DFT results

rev-vdW-DF2 predicts that Sn₂S₃Se in Cm (remark: doubtful) has an electron effective mass of 0.38 electron masses.
GGA-PBEsol gives a (112̄0) slab of Si₃CGe₂ in P3m1 (5.4 Å thick film) a work function of 4.86 eV.
GGA-PBEsol predicts that HfTiO₄ in C2 has a formation energy of -3.38 eV per atom. In the lab, HfTiO4 (orthorhombic alpha-PbO2 type, disordered, Pbcn) shows a formation enthalpy of -2034 kJ/mol, or -3.513 eV/atom (powder, 298 K, oxide-melt solution calorimetry with tabulated oxide enthalpies).
MACE-MPA-0 (machine-learned potential) gives a neutral zinc antisite on the magnesium site (site 3 of 3) in Mg₅Zn₂O₇ in P1̄ (28-atom cell, μ_i = μ_i(pure element)) a formation energy of 2.79 eV.
r2SCAN meta-GGA predicts that a neutral interstitial lithium atom in GeSi₉ in Cm (30-atom supercell, Si-rich conditions) has a formation energy of 0.37 eV.
GGA-PBE predicts that Ta2VNbO10 in Amm2 has a calculated band gap of 1.86 eV.
GGA-PBE predicts that a (111) slab of fcc Co (6.0 Å thick film) has a magnetic moment of 1.67 μB per atom.
rev-vdW-DF2 predicts that Pb₂TeS in P4/mmm has a shear modulus (Hill average) of 25.71 GPa, a Young's modulus (Hill average) of 64.66 GPa, an energy of mixing from PbS and PbTe in the Fm-3m structure of 86.42 meV/atom, a Poisson's ratio (Hill average) of 0.257, a longitudinal speed of sound in a polycrystal of 3.260 km/s and a transverse speed of sound in a polycrystal of 1.864 km/s.
GGA-PBE predicts that a (112̄0) slab of TlBiS₂ in R3̄m (8.3 Å thick film) has a mean distance to the nearest neighbour of 2.721 Å, a distance between the film's outermost nuclei of 6.720 Å and a shortest distance between two atoms of 2.579 Å.
GGA-PBEsol gives a substitutional phosphorus impurity at the sulfur site in SrS₂ in I4/mcm (substitution level 1/16) (remark: doubtful) a substitution energy of 1.66 eV.
DFT-LDA gives a (110) slab of anatase TiO₂ in I4₁/amd (6.6 Å thick film) an electron affinity of 4.64 eV. In the lab, TiO2 (anatase, I41/amd) shows an electron affinity of 3.9 eV.
rev-vdW-DF2 gives a sheet of AuBr in P42/ncm (3 layers) (remark: doubtful) a hole mass (harmonic mean over directions) of 0.432 m_e.
r2SCAN meta-GGA predicts that a neutral selenium interstitial in kesterite Cu₂ZnGeSe₄ (32-atom cell, μ_i = μ_i(pure element)) (remark: doubtful: it includes the strain energy of another functional's geometry) has a formation energy of 3.27 eV.
GGA-PBEsol predicts that a (101̄0) slab of Ba₂SrPt₃Sb₃ in R32 (6.8 Å thick film) has a work function of 3.19 eV.
PBE+D4 predicts that a neutral H interstitial in trigonal Se in P3221 (27-atom cell) (remark: doubtful) has a net spin moment of the cell of 0.333 μB and a largest spin moment on one atom of 0.090 μB.
r2SCAN+D3(BJ) predicts that a neutral Te vacancy in HfTeS2 in P21/m (32-atom cell, from the pure elements) has a formation energy of -0.24 eV.